{"compound": "Al1 La2 O6 Ru1", "space_group": "P4/mmm", "method": "r2SCAN meta-GGA", "remark": "doubtful", "largest spin moment on one atom [μB]": 0.683}
{"compound": "Rb6Ni2O5", "space_group": "P42/mnm", "method": "r2SCAN meta-GGA", "largest spin moment on one atom [μB]": 1.380}
{"compound": "TiCr2Ge6", "space_group": "C222", "system": "-1.5% biaxial strain in the (001) plane", "method": "DFT (PBE)", "largest spin moment on one atom [μB]": 1.023, "energy relative to the unstrained cell [meV/atom]": 6.096, "mean in-plane stress, positive in tension [GPa]": -4.268}
{"compound": "Ca4 Cr7 O16", "space_group": "Fmm2", "method": "r2SCAN meta-GGA", "largest spin moment on one atom [μB]": 2.740}
{"compound": "Co4 O8 Si1 Ti1", "space_group": "P1", "method": "PBE+U", "largest spin moment on one atom [μB]": 2.710}
{"compound": "Li1 Mn1 O4 Ta1", "space_group": "P4_322", "method": "r2SCAN meta-GGA", "largest spin moment on one atom [μB]": 4.480}
{"compound": "Hf1 O8 Ti1 V2", "space_group": "Cm", "system": "+2.4% biaxial strain in (010), no Poisson relaxation", "method": "DFT (PBEsol)", "largest spin moment on one atom [μB]": 0.804, "energy relative to the unstrained cell [meV/atom]": 14.14, "mean in-plane stress, positive in tension [GPa]": 7.641}
{"compound": "B4 Co3 Fe3 O12", "space_group": "R3", "method": "r2SCAN meta-GGA", "largest spin moment on one atom [μB]": 3.600}
{"compound": "Li1 Mn3 Na1 O6", "space_group": "C2", "system": "uniaxial strain ε = +3% along [100]", "method": "DFT (PBEsol)", "largest spin moment on one atom [μB]": 3.514, "energy relative to the unstrained cell [meV/atom]": 3.231, "uniaxial stress, positive in tension [GPa]": 3.557}
{"compound": "K1 O10 Sr2 V3", "space_group": "P4/mmm", "method": "PBE+U", "largest spin moment on one atom [μB]": 0.000}
{"compound": "Ce1 La1 Li2 Sn2", "space_group": "P-6m2", "system": "at the lattice parameters of LaCeCu2Sn2", "method": "DFT (PBEsol)", "largest spin moment on one atom [μB]": 0.656}
{"compound": "Fe1 Sb1 Se3", "space_group": "R3c", "method": "LDA+U", "largest spin moment on one atom [μB]": 3.582}
{"compound": "chromium(II) iodide", "system": "two-dimensional crystal", "method": "revPBE", "largest spin moment on one atom [μB]": 3.394}
{"compound": "Cd1 Cu2 O4 Pb1", "space_group": "P4mm", "method": "DFT (PBEsol)", "remark": "doubtful", "largest spin moment on one atom [μB]": 0.000}
{"compound": "Bi4 Co3 F6 O6", "space_group": "P1", "method": "r2SCAN meta-GGA", "largest spin moment on one atom [μB]": 2.720}
{"compound": "cadmium orthovanadate", "space_group": "Pmc2_1", "method": "PBE+U", "largest spin moment on one atom [μB]": 0.000}
{"compound": "pyrophanite (TiMnO3)", "space_group": "R-3", "experiment": "ordered moment 4.6 μB (for Mn, neutron diffraction)", "method": "RPBE", "remark": "not the ground state", "largest spin moment on one atom [μB]": 3.983}
{"compound": "Al2 Cs2 O9 V2", "space_group": "P-1", "method": "r2SCAN meta-GGA", "largest spin moment on one atom [μB]": 0.000}
{"compound": "F9 Fe1 Mn2 Rb3", "space_group": "P6_3/mmc", "method": "r2SCAN meta-GGA", "largest spin moment on one atom [μB]": 4.590}
{"compound": "F4 Fe1 Mg1", "space_group": "Cmmm", "system": "uniaxial strain ε = -1.5% along [001]", "method": "DFT (PBEsol)", "largest spin moment on one atom [μB]": 3.577, "energy relative to the unstrained cell [meV/atom]": 0.934, "uniaxial stress, positive in tension [GPa]": -1.382}
{"compound": "cobalt niobate", "space_group": "P4_2/mnm", "method": "DFT (PBEsol)", "largest spin moment on one atom [μB]": 2.518}
{"compound": "Nb2 Ni1 O8 Sn1", "space_group": "C2/m", "system": "under biaxial strain of -1% in the (001) plane", "method": "DFT (PBE)", "largest spin moment on one atom [μB]": 1.575, "energy relative to the unstrained cell [meV/atom]": 1.763, "mean in-plane stress, positive in tension [GPa]": -1.748}
{"compound": "Cr3 Li1 O8 Zn2", "space_group": "R-3m", "method": "r2SCAN meta-GGA", "largest spin moment on one atom [μB]": 2.440}
{"compound": "NaVO2", "space_group": "R-3m", "system": "+1.5% biaxial strain in the (001) plane", "experiment": "unstrained NaVO2 (C2/m): ordered moment 0.98 μB (powder, for V)", "method": "r2SCAN meta-GGA", "remark": "not the ground state", "largest spin moment on one atom [μB]": 1.852}
{"compound": "Eu1 Sb2 Zn2", "space_group": "P-3m1", "system": "6 GPa", "method": "DFT (PBE)", "largest spin moment on one atom [μB]": 6.767}
{"compound": "Fe2 Ge2 O7 Rb2", "space_group": "Cm", "method": "PBE+U", "largest spin moment on one atom [μB]": 3.760}
{"compound": "Tl2Cr4O9", "space_group": "P-3c1", "method": "r2SCAN meta-GGA", "largest spin moment on one atom [μB]": 2.920}
{"compound": "Mg1 Mn3 Te4", "space_group": "P-4m2", "method": "DFT (PBE)", "largest spin moment on one atom [μB]": 3.956}
{"compound": "Al1 Co2 O4", "space_group": "Fd-3m", "method": "DFT (PBEsol)", "largest spin moment on one atom [μB]": 2.724}
{"compound": "gadolinium orthogallate", "space_group": "R3c", "method": "HSE06 hybrid DFT", "largest spin moment on one atom [μB]": 6.874}
{"compound": "Hf1 S8 Ti2 Zr1", "space_group": "Pmm2", "method": "DFT (PBEsol)", "largest spin moment on one atom [μB]": 0.134}
{"compound": "Co1 F7 Ni1 Sr1", "space_group": "C2", "method": "PBE+U", "largest spin moment on one atom [μB]": 3.250}